* rhombohedral ZnSc₂Al₂O₇ (R3m): r²SCAN formation energy -3.20 eV/atom
* monoclinic ordered Sn₀.₅Ge₀.₅O (Pc): vdW-DF3-opt2 formation energy -1.37 eV/atom
* BaPbTi2O6 (I4mm): r²SCAN volume 13.0 Å³/atom
* LaNi2B2C (I4/mmm): r²SCAN net magnetic moment 0.00 μB/atom
* rhombohedral Ca₂Zr₃S₈ (R-3m): r²SCAN volume 24.4 Å³/atom
* cubic LiYSn (F-43m), (210) face: GGA-PBE surface energy 0.75 J/m2
* trigonal Li₂CaO₂ (P-3m1): DD-r2SCANH calculated band gap 8.17 eV
* orthorhombic lanthanum cuprate: r²SCAN volume 13.6 Å³/atom; vs expt.: volume = 13.58 Å³/atom (diffraction)
* Pt/Ru(0001) under −1.5% strain at 400 °C and 3 Pa: RPBE lowest exchange energy with the second layer 0.99 eV, barrier of O + H 0.71 eV, barrier of OH + H 0.29 eV
* orthorhombic LaAl₆ (Cmmm): GGA-PBEsol net magnetic moment 0.00 μB/atom
* tetragonal BiZnO₂Cl (P4mm), (100) face: band alignment in G0W0 (on r2SCAN's bands) ionisation energy by G0W0 7.54 eV, electron affinity by G0W0 at the most stable face 3.97 eV
* Mg-doped InP (10^18.3 cm⁻³) grown at 1000 °C with an anion share of 0.6: our DFT code (r2SCAN) log10 of the holes per cm³ 18.21, acceptor level 0.0331 eV, log10 of the solubility per cm³ 19.92, supersaturation -0.634 eV
* Rb2PdCd6 (C2/m): r²SCAN formation energy -0.11 eV/atom
* rhombohedral Rb₂SnTeO₆ (R3): r²SCAN density 5.10 g/cm³, energy above competing phases -13 meV/atom, cohesive energy 4.04 eV/atom
* tetragonal Mo₂CuAl₅ (P-4m2): r²SCAN volume 14.4 Å³/atom
* tetragonal Rb₃BN₂ (I4/mmm): r2SCAN+rVV10 formation energy -0.50 eV/atom
* MgO: MgO with 1 C, 2 O, 1 Ti and 1 H added, and 1 Mg removed, in charge state +1, structure 85192a: our DFT code (PBEsol) energy from the start 2.06 eV
* orthorhombic calcium monosilicide (Pnma): r²SCAN net magnetic moment 0.00 μB/atom
* monoclinic lithium orthotantalate (P2/c): r²SCAN electron self-trapping energy 0.98 eV, depth of the self-trapped electron's level 2.39 eV, depth of the level of an electron self-trapped on Ta 2.39 eV
* monoclinic BiSbBr₄Cl₂ (C2): optB86b-vdW density 4.49 g/cm³, energy above competing phases 18 meV/atom
* ATO-type AlPO4 at 360 K and 2.5 bar: PBE-D3(BJ) energy above the quartz form 8.06 kJ/mol per T
* CuGa (C2/m): r²SCAN formation energy -0.10 eV/atom
* ThGa2 (I41/amd), (112) surface: r2SCAN+rVV10 work function 4.03 eV
* tetragonal CsPd₂Si₂ (I4/mmm): r2SCAN+rVV10 volume 24.7 Å³/atom
* orthorhombic Li₄SiTeS₃ (Pnma): r²SCAN density 2.56 g/cm³, energy above competing phases 33 meV/atom, cohesive energy 3.64 eV/atom
* Y2Pd6B (Fm-3m): r²SCAN net magnetic moment 0.00 μB/atom
* B2 IrAl, (110) face: r2SCAN+rVV10 surface energy 2.27 J/m2
* ilmenite magnesium metastannate: r2SCAN+rVV10 density-of-states mass of the electrons 0.32 mₑ, electron mass in the lightest direction 0.32 mₑ, electron mass in the heaviest direction 0.34 mₑ, electrons' distance to the next band at their edge 3.30 eV, density-of-states mass of the holes 8.88 mₑ, hole mass in the lightest direction 2.45 mₑ
* HgCrO4 (Cmcm), (001) surface, no spin: r2SCAN+rVV10 (remark: perhaps lowered by a distortion) surface energy 0.55 J/m2
* Al-doped 4H-SiC (10^20 cm⁻³) grown at 2000 °C with an anion share of 0.8: VASP (PBEsol) log10 of the holes per cm³ 19.40, acceptor level 0.160 eV, supersaturation -0.488 eV
* Na-doped CuI (10^17 cm⁻³) grown at 350 °C with an anion share of 0.77: VASP (PBEsol with hybrid band edges) log10 of the holes per cm³ 19.17, acceptor level 0.150 eV, log10 of the solubility per cm³ 17.27, supersaturation -0.0339 eV
* monoclinic La₂Ru₂Al (C2/c): r²SCAN formation energy -0.43 eV/atom